Calculations on C15 LuRh2 with BLYP yield a lattice constant a of 7.583 Å. Measurements on it find a = 7.412 Å (C15 Cu2Mg type).
Calculations on CoP [Pnma] with DFT (PBE) yield a lattice constant a of 5.066 Å, a lattice parameter b of 3.268 Å and a unit-cell parameter c of 5.542 Å. Experimentally, it has a = 5.076, b = 3.281, c = 5.599 Å (diffraction, on the paper's own axes).
With LAK, we obtain for Tl2TeI6 [P2_1/c] a lattice constant a of 8.069 Å, a lattice parameter b of 8.531 Å, a unit-cell parameter c of 14.065 Å and a unit-cell angle β of 124.38 degrees. In experiments on it, a = 7.765, b = 8.174, c = 13.756 Å (X-ray powder diffraction, on the paper's own axes).
With DFT (LDA), we obtain for scheelite-type barium tungstate [I4_1/a] a highest Γ-point phonon frequency including LO-TO splitting of 932 cm-1.
Calculations on CuCrO2 [R-3m] with HSE06+D3 yield a formation energy per atom of -1.69 eV atom⁻¹. When CuCrO2 (R-3m) is measured, the formation enthalpy is -670.8 kJ/mol, or -1.738 eV/atom (delafossite 3R, powder, 298 K, third-law analysis of literature emf data with measured heat capacity).
Calculations on Mn3Al2Si3O12 [Ia-3d] with vdW-DF3-opt2 yield a compression modulus of 167 GPa. Experimentally, it has a bulk modulus of 171.8 GPa (spessartine, powder, static compression XRD).
With vdW-DF-cx, we obtain for cubic SrF2 [Fm-3m] an average volume per atom of 16.2 Å³ per atom. Measurements on SrF2 (Fm-3m) find a volume of 16.26 Å³/atom (diffraction).
With LAK, we obtain for alpha-cesium chloride [Pm-3m] a compression modulus of 23 GPa. Experimentally, it has a bulk modulus of 17.1 GPa (isothermal, static compression).
Calculations on GdPd [Cmcm] with RPBE yield a Gd spin magnetic moment m_s of 6.98 μ_B.
Calculations on samarium scandate [Pnma] (r2SCAN-optimized structure) with G0W0 from HSE06 (remark: 4f levels left out) yield a calculated electronic band gap of 7.45 eV. In experiments on SmScO3 (Pnma), the band gap is 5.55 eV (film, ellipsometry).
Calculations on Re2C [P6_3/mmc] with optB86b-vdW yield an average volume per atom of 11.6 Å³ per atom.
With DFT (PBEsol), we obtain for cubic barium fluoride (remark: of the electrons alone, at long wavelengths) an index of refraction of 1.55 and a birefringence δ of 0.000. In the lab, it shows a refractive index of 1.5 (at 2500 nm).
With r2SCAN0, we obtain for monoclinic lithium carbonate an ε_inf of 2.25.
With QSGW with the vertex, we obtain for Li2In2SiSe6 [Cc] (r2SCAN+rVV10 optimized structure) a calculated minimum vertical gap between the valence and conduction bands of 3.23 eV. In the lab, it shows a band gap of 2.54 eV (powder).
Calculations on rutile tin dioxide [P4_2/mnm] with r2SCAN+D4 yield a longitudinal sound speed c_l of 7.03 km/s, a transverse sound velocity v_t of 3.78 km/s and a Debye temperature (Θ_D) of 535 K. Experimentally, it has a longitudinal speed of sound of 7.14 km/s (rutile, polycrystal), a transverse speed of sound of 3.84 km/s (rutile) and a Debye temperature of 563 K (rutile).
With revPBE, we obtain for sodium chloride an ε_inf of 2.38. In experiments on it, the electronic permittivity is 2.25 (table mostly at 300 K).
Calculations on vulcanite copper monotelluride [Pmmn] with BEEF-vdW yield a longitudinal sound speed c_l of 2.29 km/s, a transverse sound velocity v_t of 1.35 km/s and a Debye temperature (Θ_D) of 143 K.
Calculations on O3-lithium cobalt oxide with DFT (LDA) yield a second-order elastic constant C33 of 240 GPa, a second-order elastic constant C44 of 67.1 GPa and a second-order elastic constant C66 of 136 GPa.
Calculations on rhombohedral sulfur [R-3] with revTPSS (remark: it relaxed far from the starting structure) yield a calculated minimum vertical gap between the valence and conduction bands of 3.06 eV.
With AM05, we obtain for stannite copper cadmium tin selenide an average volume per atom of 24.2 Å³ per atom. Experiment gives it a volume of 24.26 Å³/atom (diffraction).
Calculations on thortveitite-type Mn2P2O7 [C2/m] with r2SCAN+rVV10 yield a cohesive energy of 5.47 eV atom⁻¹.
Calculations on AlB2-type holmium diboride with r2SCAN+rVV10 yield an average volume per atom of 11.8 Å³ per atom. Experimentally, it has a volume of 11.85 Å³/atom (diffraction).
With LAK, we obtain for CaTiSiO5 [C2/c] a formation energy per atom of -3.34 eV atom⁻¹. Measurements on CaTiSiO5 (sphene) find a formation enthalpy of -2603.3 kJ/mol, or -3.3727 eV/atom (298 K).
With DFT (r2SCAN), we obtain for wurtzite cadmium sulfide [P6_3mc] (remark: without LO-TO splitting) a highest phonon wavenumber at q = 0 (without LO–TO splitting) of 295 cm-1. In experiments on CdS (F-43m), the highest zone-centre phonon is 246 cm⁻¹ (film, 4.1 nm, 100 K, in situ resonant Raman).
Calculations on alpha-TiPd with vdW-DF2 yield a lattice constant a of 4.705 Å, a lattice parameter b of 2.868 Å and a unit-cell parameter c of 4.997 Å. Experiment gives it a = 4.55 Å (powder, X-ray diffraction, on the paper's own axes).
Calculations on β-MnS [F-43m] with AM05 (remark: in its own antiferromagnetic order) yield a magnetic moment of 0.00 μ_B/atom.
Calculations on rock-salt LiCl [Fm-3m] with DFT (LDA) yield an average volume per atom of 15.3 Å³ per atom. Measurements on it find a volume of 17.00 Å³/atom (diffraction).
With r2SCAN+rVV10, we obtain for Ag7AsS6 [P213] a formation energy per atom of -0.14 eV atom⁻¹. Measurements on it find a formation enthalpy of -201.9 kJ/mol (powder, 298 K, EMF with solid electrolyte).
Calculations on (NH4)6Sb4(SO4)3F12 [P3] with PBE+D3 yield a static dielectric constant ε_0 of 9.8. When it is measured, the static permittivity is 7.6 (single crystal, along a, independent of temperature).
Calculations on Heusler Ni2NbGa [Fm-3m] with rev-vdW-DF2 yield a lattice constant a of 5.957 Å. In the lab, it shows a = 5.958 Å (Cu2MnAl type).
Calculations on In2BP3O12 [P6_3/m] with DFT (PBE) yield a formation energy per atom of -2.09 eV atom⁻¹.
Calculations on 211 MAX phase Ta2AlC with HSE06+D3 (remark: the same as without the splitting, since it is a metal in HSE06+D3) yield a highest Γ-point phonon frequency including LO-TO splitting of 717 cm-1.